Calculated properties

PBE run on ErMg in #221 finished: electronic DOS in a window of about ±0.2 eV centered on the Fermi energy = 5.745 states/eV per atom, Fermi velocity averaged over the Fermi surface = 0.668 10⁵ m/s, spin polarization around the Fermi energy = -84.10 %, maximum site-projected spin moment = 2.529 μB
PET-OMat-S (machine-learned potential) run on ordered Ti₀.₅Hf₀.₅ in #25, [100] axis strained uniaxially by -1% finished: average volume per atom = 19.7 Å³ per atom
rev-vdW-DF2 run on Fe3SSe2 in P4/nmm finished: cell length a = 3.625 Å, lattice parameter c = 15.83 Å, theoretical density = 5.707 g/cc, mean NN distance = 2.228 Å, min. Fe–1NN distance = 2.156 Å, distance from Fe to its farthest first-shell neighbor = 2.564 Å
HSE06@PBE run on AsGa₆P₅ in #25, (100) biaxial strain, ε∥ = +1.6%, ε⊥ = 0 finished: calculated smallest direct gap = 1.725 eV
PBEsol run on B-O₅Ta₂ finished: calculated electronic band gap = 3.09 eV [experiment: O5Ta2 (phase not stated): band gap = 4.0 eV]
GFN1-xTB (tight binding) run on Mo4SSe7 in Cm (remark: doubtful: it relaxed to a cell whose proportions differ from the given one's by over 8%) finished: harmonic average of the effective mass of holes over crystal directions = 1.242 m0
PET-OMAD-S (machine-learned potential) run on CdO₃Sn in #12, biaxially strained by -3% in the (001) plane finished: energy difference ΔE with respect to the unstrained lattice = 11.24 meV atom⁻¹, ⟨σ∥⟩ (tension positive) = -4.733 GPa
PBE run on AgAlCu₂ in #216, under an applied pressure of 6 GPa finished: cell length a = 5.995 Å, theoretical density = 8.075 g/cc, mean NN distance = 2.596 Å, min. Al–1NN distance = 2.596 Å, distance from Al to its farthest first-shell neighbor = 2.596 Å, relative volume change = -4.391 %
PBEsol run on NiFe in P-6m2, +3% shear strain between [1-100] and [0001] finished: electronic DOS in a window of about ±0.2 eV centered on the Fermi energy = 0.925 states/eV per atom, Fermi velocity averaged over the Fermi surface = 3.192 10⁵ m/s, spin polarization around the Fermi energy = -41.10 %, maximum site-projected spin moment = 2.367 μB, energy difference ΔE with respect to the unstrained lattice = 2.337 meV atom⁻¹, τ = 2.321 GPa [experiment: unstrained NiFe (alloy, Fm-3m): ordered moment = 2.6 μB (for Fe, neutron diffuse scattering)]
PET-OMat-S (machine-learned potential) run on HfRe₃VZr in #186, biaxially strained by +1.5% in the (0001) plane finished: average volume per atom = 17.5 Å³ per atom
PET-OMAD-S (machine-learned potential) run on β′-AuZn finished: G_VRH = 20.46 GPa, Young's modulus (Voigt–Reuss–Hill average) = 58.32 GPa, second-order elastic constant C11 = 135.3 GPa, second-order elastic constant C12 = 127.6 GPa, second-order elastic constant C44 = 51.18 GPa, νH = 0.425 [experiment: C11 = 147.4 GPa (single crystal, experiment), C12 = 126.3 GPa (single crystal, ultrasonic pulse echo), C44 = 54.52 GPa (single crystal, ultrasonic pulse echo)]
LDA run on Ir₃SeTe₅ in #8 finished: electronic DOS in a window of about ±0.2 eV centered on the Fermi energy = 0.205 states/eV per atom